crystal, symmetry, system, theory, formation energy [eV per atom], observed
Ag2CdGeO4, Pc, -, r²SCAN, -1.04, -
TiFeZn2, "F-43m, #216", -, r²SCAN, -0.08, -
Ag(HF)(NO3), "P2_12_12_1, #19", -, r²SCAN, -0.67, -
magnesium selenite (MgSeO3), "P-1, #2", -, r²SCAN+rVV10, -1.77, MgSeO3 (amorphous): formation enthalpy -892.22 kJ/mol (298 K)
Ni2Rh2O5, "P1, #1", -, r²SCAN+U, -1.05, -
Zn2Ga3Ge5, "P-3m1, #164", -, r²SCAN, 0.02, -
V5GaSb2, "I4/mcm, #140", -, r²SCAN, -0.27, -
Ba5AuSb3, "P6_3/mcm, #193", -, r²SCAN, -1.24, -
Ba3LuSnTaO9, P3m1, -, HSE, -2.94, -
YSn2TaN4, "C2/c, #15", -, r²SCAN+rVV10, -0.75, -
Mg2Ti3, "P-3m1, #164", -, r²SCAN, 0.09, -
ScVAsSe2, P21/m, -, r²SCAN+rVV10, -1.11, -
TiV2O5, "Cmcm, #63", -, r²SCAN+U, -2.81, -
BeGeW2Te6, "P-1, #2", -, r²SCAN+rVV10, -0.14, -
BaCaSi, "P4/nmm, #129", -, r²SCAN, -0.54, -
K7Nb4Se12, P-62m, -, r²SCAN+rVV10, -1.14, -
B2SF4, "C2, #5", -, r²SCAN+rVV10, -2.37, -
La3PtBi2Sb, "R3m, #160", -, r²SCAN+D4, -1.28, -
Ga3ZrO6, "P2_1/c, #14", -, r²SCAN, -2.48, -
ilmenite-type zinc metastannate, "R-3, #148", -, r²SCAN, -1.72, -
HT-clinoenstatite magnesium metasilicate, -, no spin, r²SCAN+U+rVV10, -3.14, "MgSiO3 (enstatite, Pbca): formation enthalpy -1548.9 kJ/mol (298 K)"
Mo2CoNiPt3, I4mm, -, r²SCAN, -0.19, -
GeReS3, "P2_1/c, #14", -, r²SCAN, -0.44, -
BaSrGa2Se5, "Pbca, #61", -, r²SCAN, -1.49, -
Zn3AuInO5, "P3m1, #156", -, r²SCAN, -1.46, -
CaPt3P2F2, "C2/m, #12", -, r²SCAN, -1.78, -
CoFeIn2AlO7, P63mc, -, r²SCAN+U, -2.06, -
Li2Ni2Mo3O12, "C2/c, #15", -, r²SCAN+U, -1.87, -
Sc3CoAs2, "Pnma, #62", -, r²SCAN, -1.09, -
Lu4O5, "P6_3/mmc, #194", -, r²SCAN, -3.38, -
LaFeO3, Cmcm, -, r²SCAN, -2.73, LaFeO3 (Pnma): formation enthalpy -1351 kJ/mol (compiled experimental thermochemistry)
Ta5Ni6Sn6, "Cm, #8", -, r²SCAN, -0.23, -